DFT results

| crystal | symmetry | system | measured | functional | remark | computed electronic band gap [eV] |
|---|---|---|---|---|---|---|
| löllingite-type ruthenium diarsenide | - | (001) biaxial strain, ε_∥ = +3%, ε_⊥ = 0 | unstrained RuAs2 (Pnnm): band gap = 0.8 eV (powder, 300 K, optical reflectance) | HSE06@PBE | - | 1.0 |
| SiS2 | C2 | - | - | GGA-PBE | - | 2.2 |
| BaSrHfPbO6 | Pmm2 | - | - | HSE | - | 2.8 |
| ordered Si0.5Ge0.5 | R-3m, #166 | (0001) biaxial strain, ε_∥ = +1.5%, ε_⊥ = 0 | Si0.5Ge0.5 (alloy, amorphous): optical gap = 1.45 eV (film, hydrogenated a-Si,Ge:H, about 50 at.% Ge, glow discharge, Tauc plot) | PW91 | - | 0.2 |
| MoSO6 | Pmn2_1, #31 | - | - | r²SCAN+rVV10 | - | 0.0 |
| ordered ZnS0.5Se0.5 | P3m1, #156 | +1% biaxial strain parallel to (11-20) | - | GLLB-SC | - | 2.4 |
| VCo2Ge | Fm-3m, #225 | at a pressure of 8 GPa | - | WC | - | 0.0 |
| Cd3Mg4O7 | Imm2, #44 | under uniaxial strain of -0.5% in the [010] direction | - | DFT-LDA | - | 1.1 |
| Al3SbAs2 | P3m1, #156 | +6.75% shear deformation between [11-20] and [1-100] | - | HSE06@PBE | - | 0.9 |
| chalcopyrite silver aluminum sulfide | - | - | band gap = 3.13 eV (single crystal, room-temperature gap) | PBE0 | - | 3.5 |
| Si2GeSn | P-4m2 | +2% biaxial strain in the (001) plane, other dimensions held | - | GGA-PBE | doubtful: the gap is so narrow that the bands may be crossed or inverted | 0.1 |
| pyrite-type PtSb2 | Pa-3 | +3% biaxial strain in the (001) plane | unstrained PtSb2 (Pa-3): band gap = 0.1 eV (indirect, approximate, optical absorption) | DFT-LDA | - | 0.0 |
| ordered Ge0.2Si0.8 | R-3m, #166 | - | Ge0.2Si0.8 (alloy, amorphous): optical gap = 1.62 eV (film, hydrogenated (a-Si1-xGex:H), glow discharge) | GFN1-xTB (tight binding) | - | 0.3 |
| CuTaS3 | Pnma, #62 | (001) biaxial strain, ε_∥ = +2%, ε_⊥ = 0 | CuTaS3 (Pnma): optical gap = 1.0 eV (roughly, at an unstated temperature, by diffuse reflectance, on a powder) | r²SCAN0 | - | 2.1 |
| Ag2TaNbO6 | C2, #5 | - | - | HSE06@PBE | - | 3.0 |
| Ge2V2Te5 | P3m1, #156 | - | - | HSEsol | - | 0.0 |
| ScPtCu4 | F-43m, #216 | - | - | DFT-LDA | - | 0.0 |
| HfMoPb2S4 | P-6m2, #187 | under uniaxial strain of +3% in the [1-100] direction | - | optB88-vdW | - | 0.0 |
| Sr10Ge3Si3 | F222 | +1.5% biaxial strain in the (100) plane | - | GGA-PBEsol | - | 0.0 |
| ordered FeTe0.5Se0.5 | P4mm, #99 | - | - | rVV10 | not the ground state | 0.0 |
| HfNb3O8 | Immm | +2.4% biaxial strain in the (010) plane | - | GGA-PBE | - | 0.0 |
| ordered Hf0.5Zr0.5Se2 | Cmmm, #65 | - | - | SCAN | doubtful: the k-points may have missed a band edge, or a crossing of bands | 0.3 |
| SnGe7 | Amm2 | +2% uniaxial strain along [100] | SnGe7 (alloy, Fd-3m): band gap = 0.46 eV (film, 295 K, photoluminescence peak) | LAK | - | 0.0 |
| HfSnCl8 | P2, #3 | - | - | DFT-LDA | - | 2.2 |
| Sn5Si7 | P3m1, #156 | -0.8% biaxial strain parallel to (10-10) | - | HSE | - | 0.3 |
| In2GaN3 | P3m1 | -4.5% biaxial strain in the (0001) plane | - | GGA-PBEsol | - | 0.0 |
| ordered Ge0.375Si0.625 | Cmm2, #35 | - | - | HSEsol | - | 0.9 |
| GeSi2O6 | C222, #21 | - | - | HSE | - | 6.2 |
| potassium iodide | P6_3/mmc, #194 | - | KI (rocksalt, Fm-3m): band gap = 6.0 eV | r²SCAN | - | 4.4 |
| FeCo2PtAl8 | P4/mmm, #123 | at a pressure of 4 GPa | - | RPBE | - | 0.0 |
| rock-salt ZnO | Fm-3m | +1% biaxial strain in the (111) plane | unstrained ZnO (adamantine, P63mc): band gap = 3.3 eV (300 K) | GW (G0W0@LDA) | - | 2.2 |
| ZnSiAsSb | R3m, #160 | +1% biaxial strain parallel to (0001) | - | GGA-PBE | - | 0.0 |